Calculated properties

PBE+D3 run on CaPb2Sb2 (I4/mmm, no. 139), 4 GPa finished: calculated bandgap energy = 0.0 eV
PET-OMAD-S (machine-learned potential) run on TiW (Cmmm, no. 65), (010)-plane biaxial strain: +3%, cell clamped out of plane (remark: without LO-TO splitting) finished: top zone-centre optical mode = 199 1/cm
PBEsol run on ScBi2FeO6 (R3), +1.5% biaxial strain in the (0001) plane (remark: not the ground state) finished: atomic volume = 13 Å³/atom
PBE run on Cu6Cr2O8BrCl (P4mm, no. 99) finished: atomic volume = 13 Å³/atom
PBEsol run on Ba2TiNbO6 (P4/mmm, no. 123) finished: total DOS at the Fermi energy = 0.209 states/eV per atom
PBE+SOC run on Hg2PBr (P3m1, no. 156) finished: density of states N(E) averaged over approximately E_F ± 0.2 eV = 0.258 states/eV per atom, Fermi-surface average of v_F = 5.722 10⁵ m/s
PBEsol run on CaMgAsBr (Pmm2, no. 25), using the CaMgAsI cell parameters (remark: without LO-TO splitting) finished: top zone-centre optical mode = 324 1/cm
PBEsol run on LaYFe2O6 (P4/mmm, no. 123) finished: density of states N(E) averaged over approximately E_F ± 0.2 eV = 0.494 states/eV per atom, near-E_F spin polarization = -63.66 %, largest atomic spin magnetic moment = 2.562 Bohr magnetons
PBE run on FeSi (F-43m, no. 216) (remark: doubtful: it includes the strain energy of another functional's geometry) finished: energy per atom referenced to the P213 structure = 1250 meV atom⁻¹
r2SCAN run on PdTe2 (P-3m1), +1.2% biaxial strain in the (0001) plane finished: atomic volume = 25 Å³/atom; vs expt.: unstrained PdTe2 (P-3m1): volume = 23.90 Å³/atom (113 K, diffraction)
PBE run on ScY3O6 (P-3m1, no. 164), using the ScIn3O6 cell parameters (remark: doubtful) finished: orientationally averaged effective hole mass (harmonic average) = 2.857 m0
PBE run on Sr2GeMnO6 (P-3m1, no. 164) (remark: not the ground state) finished: total magnetic moment per atom = 0.3 Bohr magnetons per atom
PBEsol run on MoTe2, sheet (remark: without LO-TO splitting) finished: top zone-centre optical mode = 294 1/cm
PBE run on ZnTe (Cmcm, no. 63), using the MnTe cell parameters (remark: doubtful) finished: density of states N(E) averaged over approximately E_F ± 0.4 eV = 0.238 states/eV per atom
PBE0 run on cubic perovskite SrTiO3 finished: calculated bandgap energy = 4.0 eV; vs expt.: band gap = 3.2 eV (298 K)
r2SCAN run on CuZn7O8 (Amm2, no. 38) (remark: doubtful: so small a gap may close between the k-points) finished: calculated bandgap energy = 0.0 eV
rev-vdW-DF2 run on Ti2Ag (I4/mmm, no. 139), (001)-plane biaxial strain: +2%, cell clamped out of plane finished: calculated bandgap energy = 0.0 eV
PBEsol run on Al4As3Sb (Amm2) finished: m_e* = 0.14 m0
r2SCAN run on matlockite-type BaFCl (P4/nmm), at 1.5 GPa finished: m_e* = 0.54 m0
SevenNet-l3i5 (machine-learned potential) run on CdIn2SnO6 (P-6m2) finished: lowest zone-center optical phonon frequency (negative if imaginary) = -131.2 1/cm
PBEsol run on Zn2SSe (R3m, no. 160) finished: Hill shear modulus = 31.50 GPa, VRH Young's modulus = 82.36 GPa, energy per atom referenced to the Cm structure = 5.36 meV atom⁻¹
PBE run on RuB4 (Pnnm, no. 58) finished: maximum first-shell bond length around ruthenium = 2.356 angstrom
PET-OMAD-S (machine-learned potential) run on IrCu2Al3 (Cmmm) finished: atomic volume = 13 Å³/atom
PBEsol run on MnFePtPd (Cmmm, no. 65) finished: a-axis lattice constant = 7.652 angstrom, unit-cell edge length b = 10.57 angstrom, lattice parameter c = 2.725 angstrom, volumetric mass density = 12.42 g/cm3, average nearest-neighbor distance ⟨d_NN⟩ = 2.601 angstrom, distance from manganese to the closest atom in its first coordination shell = 2.644 angstrom
TPSS run on TaVWN3 (Amm2), -2.4% uniaxial strain along [001] finished: calculated bandgap energy = 0.0 eV
PBEsol run on SnPtSe2S2, two-dimensional crystal finished: lowest zone-center optical phonon frequency (negative if imaginary) = 86.19 1/cm
MACE-MPA-0 (machine-learned potential) run on InGaSb2 (P3m1), -3.6% biaxial strain in the (10-10) plane finished: atomic volume = 32 Å³/atom
PET-MAD-S 1.6 (machine-learned potential) run on Sr2Cu2SiGe (Pmm2), -1% biaxial strain in the (001) plane finished: atomic volume = 23 Å³/atom
PBEsol run on CdZnO2 (P3m1), +2.4% biaxial strain in the (0001) plane finished: lowest zone-center optical phonon frequency (negative if imaginary) = 68.26 1/cm
MACE-MPA-0 (machine-learned potential) run on PdAuPb4Sb4 (C222, no. 21) finished: enthalpy of formation = -0.1 eV per atom
PBE run on VSnS4 (Cmmm) finished: density of states N(E) averaged over approximately E_F ± 0.2 eV = 0.366 states/eV per atom, near-E_F spin polarization = 68.09 %, largest atomic spin magnetic moment = 1.106 Bohr magnetons
rev-vdW-DF2 run on PbGeH8 (Amm2, no. 38), using the PbSnH8 cell parameters finished: average nearest-neighbor distance ⟨d_NN⟩ = 1.209 angstrom, mean first-shell distance ⟨R⟩ for the Ge site = 3.013 angstrom